According to PBEsol, a Ta(Nb) center in cubic NbNiSi [F-43m] (substitution level 1/8) (remark: doubtful) has a density of states N(E) averaged over approximately E_F ± 0.4 eV of 0.799 states/eV per atom.
At the LDA level, a rock-salt HfC(0 0 1) slab (6.9 Å thick film) (remark: doubtful: it includes the strain energy of another functional's geometry) shows an E_surf of 2.16 J m⁻². In experiments on HfC (phase not stated), the mean surface energy is 2.13 J/m² (1723 K, multiphase equilibrium).
According to PBE+D3(BJ), a tetragonal AgCu2AuSn2(1 0 0) slab [I4mm] (4.1 Å thick film) (remark: doubtful: it includes the strain energy of another functional's geometry) has an E_surf of 1.19 J m⁻².
According to PBE+D3, monoclinic MgZn5Al4N8 [C2] (remark: doubtful: it includes the strain energy of another functional's geometry) has a formation energy from the elements of -0.59 eV per atom.
At the PBE+D3(BJ) level, a Vac(Se)^{0} center (site 4 of 4) in monoclinic HfSSe [Pm] (24 atoms per supercell) shows a mean outward NN displacement Δr around the defect of 0.039 Å and a displacement d_max of the most displaced host atom of 0.051 Å.
At the PBEsol level, a WC-type TaN(11-20) slab (8.8 Å thick film) shows an E_surf of 3.46 J m⁻².
According to PBE, a trigonal SnGe2Se2Te(11-20) slab [P3m1] (8.3 Å thick film) has a mean nearest-neighbor separation of 2.677 Å, a slab thickness between the outermost nuclei of 6.529 Å and a smallest interatomic separation of 2.555 Å.
According to revPBE, an Al(Si) center (3-fold site) in hexagonal Ni7Si4 [P-6m2] (25% Al-doped) (remark: doubtful: the average over energy may be far from the value at the Fermi level itself, and can even change the other way) has a density of states N(E) averaged over approximately E_F ± 0.4 eV of 0.530 states/eV per atom.
At the HSE06 level, GeSi3 [P-4m2] shows a theoretical largest spacing between adjacent energy levels near the Fermi level of 0.906 eV and a theoretical E_LUMO − E_HOMO of 0.906 eV.
According to PBE+D3(BJ), an ultrathin sheet of rhombohedral CdCl2 [R-3m] (number of layers: 3) has an electron effective mass m* of 0.39 m_0.
At the PET-OMAD-S (machine-learned potential) level, a neutral Zr-on-Mo antisite in ZrMo2 [I41/amd] (under -0.8% of biaxial strain in the (001) plane, 24-atom cell, Zr-rich) shows an E_f of 0.56 eV.
According to PBEsol, orthorhombic HFeSe2 [Pnnm] (with +0.8% equibiaxial strain parallel to (001) in the ordered crystal's frame) has a unit-cell edge length a of 5.243 Å, a unit-cell edge length b of 5.842 Å and a c-axis length of 3.595 Å.
At the PBE0@PBE level, a C(N) center (site 2 of 4) in monoclinic Si2GeN4 [P21/m] (substitution level 1/16) shows a theoretical largest spacing between adjacent energy levels near the Fermi level of 2.649 eV, a theoretical E_LUMO − E_HOMO of 2.642 eV and a maximum spin magnetic moment on a single atom of 0.224 Bohr magnetons.
According to PBE0@PBE, the (010) surface of Al4P3As [Cm] (7.8 Å film) has a theoretical minimum vertical band gap of 2.937 eV.
At the LDA level, the (11-20) surface of Ge2SiC [P3m1] (7.1 Å film) shows an E_surf of 0.89 J m⁻².
According to PBEsol, alpha-GeTe has a volume of 26.0 Å^3/atom. In the lab, GeTe (Fm-3m) shows a volume of 26.81 Å³/atom (diffraction).
According to PBEsol, a P(O) center (site 2 of 4) in trigonal MgZn3O4 [P3m1] (substitution level 1/16) has a ΔE_sub of 4.72 eV.
At the PBEsol level, a P(Te) center in tetragonal ThGeTe [I4/mmm] (substitution level 1/10) shows a density of states N(E) averaged over approximately E_F ± 0.4 eV of 0.291 states/eV per atom.
According to PET-MAD-S 1.6 (machine-learned potential), the (11-20) surface of GaAlNP [R3m] (8.7 Å film) has an E_surf of 0.52 J m⁻².
According to HSE03, wurtzite-derived MgGeN2 has a theoretical E_gap of 3.88 eV. When MgGeN2 (Pna21) is measured, the band gap is 4.28 eV (film, optical transmittance).
At the PBE level, the (11-20) surface of Ga2Al3P4As [R3m] (7.9 Å film) shows an electron affinity χ of 4.22 eV.
According to PBE, an orthorhombic BaAg2SnS4(0 0 1) slab [I222] (8.3 Å thick film) has an E_surf of 0.20 J m⁻².
According to optB88-vdW, a corundum-type In2O3(0001) slab (9.8 Å thick film) has an ionization energy of 6.71 eV. Measurements on In2O3 (Ia-3) find an ionisation energy of 8.15 eV.
At the r2SCAN+D3(BJ) level, HfTiSe2Te2 [Pm] shows a mean interlayer d-spacing of 6.444 Å.
At the PBEsol level, tetragonal RhCuAl2 [P4/mmm] shows a volume of 13.2 Å^3/atom.
At the EAM (force field) level, a D0a TaNi3(1 0 0) slab (6.3 Å thick film) shows an E_surf of 2.04 J m⁻².
According to PBEsol, an orthorhombic BaFe2S3(1 1 0) slab [Cmcm] (6.6 Å thick film) (remark: doubtful) has an E_surf of 0.41 J m⁻².
According to PBE, a Vac(Mo)^{0} center (next to 4 S and 2 Se) in a sheet of WMo2S2Se4 (27-atom supercell, referenced to the pure elements) has an E_f of 6.25 eV.
At the LDA level, a Vac(Te)^{0} center (next to 3 Cd and 1 Mg) in trigonal MgCdTe2 [P3m1] (36-atom supercell, referenced to the pure elements) (remark: doubtful: it includes the strain energy of another functional's geometry) shows an E_f of 3.18 eV.
At the LDA level, a sheet of alpha-SnO [P4/nmm] (2 layers) shows a cleavage energy of 0.49 J m⁻².
According to r2SCAN, an ultrathin sheet of rhombohedral GeSb2STe3 [R3m] (1-layer) (remark: doubtful) has an electron affinity χ of 4.16 eV.
At the PBE level, an orthorhombic Li2Mg(1 0 0) slab [Cmcm] (7.3 Å thick film) shows an E_surf of 0.60 J m⁻².